Simulation summary

crystal; space group; system; functional; average volume per atom [A^3/atom]; measured
Ni5Ir3; Cmmm; -; GGA-PBEsol; 11.8; -
Co3WMo; Cc; -; r²SCAN; 12.3; -
Ga5NAs3Bi; R3m; -; BEEF-vdW; 23.5; -
Co3PdNi2; P3m1; -; GGA-PBEsol; 11.2; -
UZr2O6; C2/m; -; r²SCAN; 14.3; -
CrTi6Sb2; Amm2; +1% [001] uniaxial strain; GGA-PBEsol; 17.2; -
Au2SnBi; P-3m1; -; r²SCAN; 24.5; -
C2N2S3; Pnma; at 8 gigapascals; PET-OMat-S+D3(BJ) (machine-learned potential); 14.1; C2N2S3 (Pnma) at ambient pressure: volume = 19.37 Å³/atom (diffraction)